DFT results

- Fe$_2$AlB$_2$ MAB phase: LDA net magnetic moment 0.4 μB/atom; vs expt.: net moment = 0.48 μB/atom (at 2 K, by magnetometry, on a single crystal)
- CoNi$_{12}$Au$_3$ (space group P4/mmm): GGA-PBEsol net magnetic moment 0.5 μB/atom
- Cr$_4$SnS$_8$ (space group F$\bar{4}$3m), spins parallel: r²SCAN net magnetic moment 0.9 μB/atom
- CrRuP (space group Pnma): LMBJ net magnetic moment 0.0 μB/atom
- FeCo3Ni (space group Pmm2): HISS (remark: not the ground state; doubtful: the cells may be in different spin or electronic states, so their differences needn't come from the stated change) net magnetic moment 0.6 μB/atom
- Fe$_2$CrCSn (space group P4/mmm): GGA-PBEsol net magnetic moment 0.6 μB/atom
- C15 TaCo2 (space group Fd-3m): PBEsol+SOC net magnetic moment 0.2 μB/atom
- ordered Mg$_{0.5}$Zn$_{0.5}$CuO$_2$ (space group Pmm2), on the lattice of MgSn2ZnO4: r2SCAN+rVV10 net magnetic moment 0.2 μB/atom
- V2Sn3Se10 (space group P-3m1): HLE17 net magnetic moment 0.1 μB/atom
- Gd$_2$CN$_2$O$_2$ (space group P$\bar{3}$m1), -0.75% biaxial strain in the (0001) plane: MS1 net magnetic moment 2.0 μB/atom
- Cs2MnF6 (space group P-3m1): B1WC net magnetic moment 0.3 μB/atom
- Ba$_3$RuO$_6$ (space group C2/m): HSE net magnetic moment 0.2 μB/atom
- Eu2Zn7Al (space group P-4m2): HSE net magnetic moment 1.5 μB/atom
- Mo$_3$Se$_4$ (space group R$\bar{3}$m): r2SCAN+rVV10 (remark: not the ground state) net magnetic moment 1.1 μB/atom
- NiCr$_2$SnO$_6$ (space group R3), +1.5% biaxial strain in the (11-20) plane, other dimensions held: r²SCAN net magnetic moment 0.4 μB/atom
- Co$_3$Ni$_4$ (space group I4/mmm), at 2 GPa: r²SCAN net magnetic moment 1.2 μB/atom